PET-MAD-S 1.6 (machine-learned potential) predicts that ZrTa2Nb3N6 (space group Cm) has a softest optical mode frequency at q = 0 (negative if unstable) of 133.1 1/cm.

r²SCAN gives InGa2As3 (space group Imm2) (+1% biaxial strain in the (010) plane) a softest optical mode frequency at q = 0 (negative if unstable) of 64.02 1/cm.

PET-OMAD-S (machine-learned potential) predicts that NiAs2 (space group C2/c) (+1% uniaxial strain along [001]) has a softest optical mode frequency at q = 0 (negative if unstable) of 16.79 1/cm.

SevenNet-l3i5 (machine-learned potential) gives InAl3O6 (space group Cm) a softest optical mode frequency at q = 0 (negative if unstable) of 84.80 1/cm.

GGA-PBEsol gives BaFCl (space group P4/nmm) a softest optical mode frequency at q = 0 (negative if unstable) of 80.78 1/cm, an average ε_∞ of 3.072, a static refractive index n(0) averaged over directions of 1.753 and a double refraction (n_e − n_o) of -0.013. Experiment gives BaFCl (P4/nmm) a refractive index of 1.64 (tetragonal, at 589 nm, single index listed).

MACE-MPA-0 (machine-learned potential) predicts that Sc2InP3 (space group P-6m2) has a softest optical mode frequency at q = 0 (negative if unstable) of 81.14 1/cm.

GGA-PBEsol predicts that PtCuAl2 (space group P2/m) has a softest optical mode frequency at q = 0 (negative if unstable) of 106.2 1/cm.

GGA-PBEsol predicts that Li2TiF6 (lithium hexafluorotitanate) (space group P4_2/mnm) (-4.5% biaxial strain in the (001) plane, other dimensions held) has a softest optical mode frequency at q = 0 (negative if unstable) of 18.41 1/cm.

GGA-PBEsol gives rutile titania (space group P4_2/mnm) (+1% biaxial strain in the (001) plane) (remark: doubtful) a softest optical mode frequency at q = 0 (negative if unstable) of 44.14 1/cm.

r²SCAN gives Sc8InGaAl2N12 (space group P-1) (-1.5% biaxial strain in the (001) plane) a softest optical mode frequency at q = 0 (negative if unstable) of 135.9 1/cm.

r²SCAN+D3(BJ) gives wurtzite AlAs (space group P63mc) a softest optical mode frequency at q = 0 (negative if unstable) of 75.29 1/cm and an average ε_∞ of 8.162. When AlAs (F-43m) is measured, the electronic permittivity is 8.16.

GGA-PBEsol gives RuCuAl12 (space group Amm2) a softest optical mode frequency at q = 0 (negative if unstable) of -32.70 1/cm.

GGA-PBEsol predicts that β-cristobalite silicon dioxide (space group Fd-3m) (-1.2% uniaxial strain along [111]) has a softest optical mode frequency at q = 0 (negative if unstable) of -104.5 1/cm.

GGA-PBE predicts that NaLuS2 (sodium lutetium sulfide) (space group R-3m) (+2.4% shear strain between [1-100] and [11-20]) has a softest optical mode frequency at q = 0 (negative if unstable) of 109.4 1/cm.

GGA-PBE predicts that LaGa2 (space group P6/mmm) (on the lattice of LaCu2) has a softest optical mode frequency at q = 0 (negative if unstable) of 58.27 1/cm.

optB88-vdW predicts that HfSi (hafnium monosilicide) (space group Cmmm) has a softest optical mode frequency at q = 0 (negative if unstable) of 98.03 1/cm.

LDA predicts that 2H-SiGe (+1% uniaxial strain along [1-100]) has a softest optical mode frequency at q = 0 (negative if unstable) of 70.85 1/cm.

MACE-MPA-0 (machine-learned potential) gives HgMnSSe (space group P3m1) (remark: not the ground state) a softest optical mode frequency at q = 0 (negative if unstable) of 29.17 1/cm.

GFN1-xTB (tight binding) gives Pb3CdSeTe3 (space group Pmmm) (-1.2% uniaxial strain along [010]) a softest optical mode frequency at q = 0 (negative if unstable) of -44.49 1/cm.

PET-MAD-S 1.6 (machine-learned potential) gives SrAg2Si2 (space group I4/mmm) a softest optical mode frequency at q = 0 (negative if unstable) of 89.32 1/cm.

GGA-PBEsol gives wurtzite aluminum nitride (+0.5% biaxial strain in the (0001) plane) a softest optical mode frequency at q = 0 (negative if unstable) of 237.6 1/cm and an average ε_∞ of 4.576. In the lab, unstrained AlN (P63mc) shows an electronic permittivity of 4.6.

PET-OMat-S (machine-learned potential) gives CdZnO2 (space group P3m1) (+2.25% biaxial strain in the (0001) plane) a softest optical mode frequency at q = 0 (negative if unstable) of 77.89 1/cm.

GGA-PBEsol gives GeAl2O4 (space group Fd-3m) a softest optical mode frequency at q = 0 (negative if unstable) of 147.4 1/cm.

GGA-PBE gives KSr2AsI2 (space group P-6m2) (on the lattice of RbSr2AsI2) a softest optical mode frequency at q = 0 (negative if unstable) of 34.91 1/cm.